First-principles data

When NiFe7 (space group Pmmm, #47) is calculated with DFT (PBEsol), the E_form is 0.03 eV atom⁻¹.

In experiments on unstrained ZnGeN2 (Pna21), the band gap is 3.2 eV. We ran HSE06 hybrid DFT on orthorhombic zinc germanium dinitride (space group Pna21, #33) (+2% uniaxial strain along [001]) and found that its calculated direct band gap is 3.077 eV.

We ran r2SCAN0 on TaLi3SSe3 (space group R3m, #160) and found that its calculated direct band gap is 4.926 eV.

When Sn (I41/amd) at ambient pressure is measured, the volume is 27.06 Å³/atom (298 K, diffraction). When bcc elemental tin (at 1.5 GPa) is calculated with DFT (PBEsol), the volume is 25.2 Å³ per atom.

We ran WC on FeRu2 (space group I4/mmm) and found that its magnetization M is 0.00 μB/atom.

We ran PET-OMat-S (machine-learned potential) on FeCo9Zn2 (space group P4/mmm) and found that its E_form is 0.05 eV atom⁻¹.

We ran HSE06 hybrid DFT on HgPbS2 (space group P4/mmm, #123) (remark: doubtful: it includes the strain energy of another functional's geometry) and found that its E_form is -0.23 eV atom⁻¹.

We ran r2SCAN meta-GGA on Cd2Zr (space group I41/amd, #141) and found that its lattice constant a is 4.372 angstrom, its cell parameter along the c axis is 26.79 angstrom, its crystallographic density D_x is 8.197 g/cm^3, its mean nearest-neighbor separation is 3.089 angstrom, its minimum first-shell distance around Cd is 3.084 angstrom and its distance from cadmium to the furthest atom in its first coordination sphere is 3.151 angstrom.